{"formula": "n-decane (C10H22)", "case": "at a pressure of 1.5 GPa", "xc": "HSE06+D3", "longest H–X distance (X = first-shell neighbor) [Å]": 1.095, "relative volume change [%]": -9.895}
{"formula": "IrHgSe4", "sg": "P2/m", "xc": "DFT (r2SCAN)", "theoretical E_g [eV]": 0.0}
{"formula": "weberite-type Gd3NbO7", "sg": "C2221, No. 20", "case": "at a pressure of 5 GPa", "xc": "DFT (r2SCAN)", "maximum atom-resolved spin moment [Bohr magnetons]": 6.747}
{"formula": "Hf4CrCN4", "sg": "I4mm", "xc": "DFT (PBEsol)", "formation energy per atom [eV atom⁻¹]": -1.5}
{"formula": "PdAuAg2Sn6", "sg": "P2, No. 3", "xc": "optB86b-vdW", "DOS near E_F (about ±0.2 eV) [states/eV per atom]": 0.404}
{"formula": "CsFeI2Br", "sg": "C2/m, No. 12", "case": "120° spiral magnetic order", "xc": "DFT (r2SCAN)", "magnetic moment [Bohr magnetons per atom]": 0.0}
{"formula": "WCu2Al", "sg": "P4/mmm", "xc": "AM05", "theoretical E_g [eV]": 0.0}
{"formula": "TiMnAg6", "sg": "P4/mmm, No. 123", "case": "fixed TiMnPd6 cell", "xc": "DFT (r2SCAN)", "magnetic moment [Bohr magnetons per atom]": 0.8}
{"formula": "AgNi", "sg": "P4/mmm, No. 123", "xc": "WC", "DOS near E_F (about ±0.2 eV) [states/eV per atom]": 1.463, "average band velocity magnitude at E_F [10⁵ m/s]": 2.446, "spin polarisation of the electronic states near the Fermi level [%]": -55.61, "maximum atom-resolved spin moment [Bohr magnetons]": 0.289}
{"formula": "ScPd2Cd", "sg": "Fm-3m, No. 225", "xc": "r²SCAN+SOC", "DOS near E_F (about ±0.2 eV) [states/eV per atom]": 0.542}
{"formula": "CdAlPTe", "sg": "R3m, No. 160", "xc": "DFT (r2SCAN)", "bulk modulus [GPa]": 60}
{"formula": "LaNbS4", "sg": "I41/a, No. 88", "xc": "hybrid DFT (HSE06)", "theoretical E_g (direct) [eV]": 2.158}
{"formula": "Cr4ZrSe8", "sg": "P-3m1, No. 164", "case": "under biaxial strain of +2.25% in the (0001) plane", "xc": "PBEsol+SOC", "DOS near E_F (about ±0.4 eV) [states/eV per atom]": 0.413, "maximum atom-resolved spin moment [Bohr magnetons]": 2.804, "maximum on-site orbital magnetic moment (absolute value) [Bohr magnetons]": 0.006}
{"formula": "Sn6H12N3OP", "sg": "R3m, No. 160", "xc": "rVV10", "formation energy per atom [eV atom⁻¹]": 0.2}
{"formula": "Fe2Co7Pt3", "sg": "Cm, No. 8", "xc": "DFT (PBEsol)", "DOS near E_F (about ±0.4 eV) [states/eV per atom]": 1.039, "spin polarisation of the electronic states near the Fermi level [%]": -47.38, "maximum atom-resolved spin moment [Bohr magnetons]": 2.735}
{"formula": "CdHg3Zn4Se8", "sg": "P3m1, No. 156", "case": "under biaxial strain of -1.6% in the (10-10) plane", "xc": "DFT (r2SCAN)", "c-axis lattice parameter [Å]": 27.14, "crystallographic density D_x [g cm⁻³]": 6.536, "average nearest-neighbor distance [Å]": 2.507, "smallest first-neighbour distance of mercury [Å]": 2.613, "longest Hg–X distance (X = first-shell neighbor) [Å]": 2.629, "strain perpendicular to the (10-10) plane [%]": 1.694}
{"formula": "Sc5Co4Sb", "sg": "P4/mmm, No. 123", "xc": "hybrid DFT (HSE06)", "remark": "doubtful: it relaxed to a cell whose proportions differ from the given one's by over 8%", "theoretical E_g [eV]": 0.0}
{"formula": "SnTiPt2Se8", "sg": "P2/m, No. 10", "xc": "r²SCAN+rVV10", "volume per atom [Å^3/atom]": 23}
{"formula": "Co2Ni2Cu3", "sg": "Imm2, No. 44", "case": "at a pressure of 16 GPa", "xc": "optB88-vdW", "magnetic moment [Bohr magnetons per atom]": 0.6}
{"formula": "TaWCo9Cu", "sg": "R3m, No. 160", "xc": "DFT (PBEsol)", "formation energy per atom [eV atom⁻¹]": 0.0}
{"formula": "GeSi3C3", "sg": "R3m, No. 160", "case": "at a pressure of 10 GPa", "xc": "DFT (r2SCAN)", "a [Å]": 2.942, "c-axis lattice parameter [Å]": 63.78, "crystallographic density D_x [g cm⁻³]": 4.021, "average nearest-neighbor distance [Å]": 1.886, "smallest first-neighbour distance of germanium [Å]": 1.882, "longest Ge–X distance (X = first-shell neighbor) [Å]": 2.942}
{"formula": "Ga5AgSeS7", "sg": "R3m, No. 160", "xc": "hybrid DFT (HSE06)", "theoretical E_g [eV]": 1.1}
{"formula": "fcc cobalt", "case": "all spins aligned parallel", "measured": "Co (cubic close-packed (fcc), nanocrystalline, Fm-3m): ordered moment 1.8 μB (film, 21.6 nm, for Co, 300 K, SQUID magnetometry)", "xc": "optB88-vdW+SOC", "DOS near E_F (about ±0.4 eV) [states/eV per atom]": 1.183, "maximum atom-resolved spin moment [Bohr magnetons]": 1.596, "maximum on-site orbital magnetic moment (absolute value) [Bohr magnetons]": 0.068}
{"formula": "KBaP", "sg": "F-43m", "xc": "BLYP", "theoretical E_g [eV]": 1.2}